First-principles data

* KTiO(AsO4) (Pna21): r2SCAN0 electronic permittivity 3.10
* Fe2(SeO3)3 (P63/m): revPBE+D3 (remark: D3 may have made this false) lattice constant a 7.849 Å, lattice constant c 7.432 Å; vs experiment: a = 7.872, c = 7.326 Å (single crystal, single-crystal X-ray diffraction)
* spinel MgCr2O4: HSEsol volume 10 Å³/atom; vs experiment: volume 10.32 Å³/atom (293 K, diffraction)
* Cs2AgSbCl6 double perovskite (Fm-3m): PBE+D3 formation energy -1.4 eV/atom
* Zr2Co (I4/mcm): HSE spin moment of Zr 0.00 μB, spin moment of Co 1.66 μB
* perovskite MgNi3C: HSE formation energy -0.1 eV/atom
* fluorapatite (Ca5(PO4)3F): SCAN calculated least direct gap 6.42 eV
* AuIn2 (Fm-3m): PBE0 lattice constant a 6.571 Å; vs experiment: a = 6.517 Å (CaF2 type)
* TlTaS3 (Pnma): MS2 lattice constant a 9.311 Å, lattice constant b 3.493 Å, lattice constant c 14.352 Å; vs experiment: a = 9.228, b = 3.503, c = 14.209 Å (diffraction, on the paper's own axes)
* β-Ga2Se3 (Cc): r2SCAN+D3 volume 25 Å³/atom; vs experiment: volume 24.56 Å³/atom (diffraction)
* EuIn2As2 (P6_3/mmc): B3LYP calculated band gap 0.0 eV; vs experiment: EuIn2As2 (P63/mmc): band gap 0.1 eV (doped, infrared interband onset)
* AlB2-type VB2 (P6/mmm): vdW-DF-cx formation energy -0.8 eV/atom; vs experiment: formation enthalpy -203.9 kJ/mol (hexagonal)
* rock-salt YSb (Fm-3m): r2SCAN0 bulk modulus 66 GPa; vs experiment: bulk modulus 66 GPa (NaCl type)
* face-centered tetragonal In: r2SCAN+D4 (remark: in the listed cell's axes, as a mean over any domains of the calculated Fm-3m structure; from a calculation that gave no moduli) elastic constant C11 49.9 GPa, elastic constant C12 39.0 GPa, elastic constant C13 45.5 GPa, elastic constant C33 43.4 GPa, elastic constant C44 5.5 GPa, elastic constant C66 -1.05 GPa; vs experiment: C11 45.1 GPa (tetragonal, In type), C12 39.5 GPa (single crystal, 293 K), C13 41.51 GPa (bct, single crystal, 300 K), C33 44.4 GPa (single crystal, 293 K), C44 6.55 GPa (single crystal, 293 K), C66 12 GPa (tetragonal, In type)
* Rb4Ge(P2Se6)2 (Pca21), on the r2SCAN+rVV10 structure: G0W0@HSE06 calculated band gap 3.0 eV; vs experiment: Rb4Ge(P2Se6)2 (orthorhombic): band gap 2.0 eV
* marcasite-type RuAs2 (Pnnm): r2SCAN0 formation energy -0.7 eV/atom
* BaMgF4 (Cmc2_1): PBE0 calculated least direct gap 10.00 eV; vs experiment: optical gap 9.5 eV (absorption onset from transmission and excitation spectra)
* L21 Rh2CuSn: optB88-vdW volume 15 Å³/atom; vs experiment: volume 14.51 Å³/atom (diffraction)
* ZnBr2 (I4_1/acd): GGA-PBEsol lattice constant a 11.860 Å, lattice constant c 21.248 Å; vs experiment: a = 11.389, c = 21.773 Å (diffraction)
* zincochromite (ZnCr2O4): r²SCAN isotropic shear modulus 77.2 GPa, isotropic Young's modulus 205 GPa, isotropic Poisson's ratio 0.327, elastic constant C11 277 GPa, elastic constant C12 158 GPa, elastic constant C13 158 GPa
* CoP2 (P2_1/c), on the r2SCAN structure: DD-r2SCANH calculated least direct gap 0.74 eV; vs experiment: band gap 0.34 eV (powder, temperature dependence of resistivity)
* BaZnF4 (Cmc21): revPBE calculated least direct gap 4.78 eV
* scheelite-type PbWO4 (I4_1/a): BEEF-vdW elastic constant C33 81.3 GPa, elastic constant C44 22.4 GPa, elastic constant C66 32.9 GPa
* tetragonal AgInS2: revTPSS formation energy -0.3 eV/atom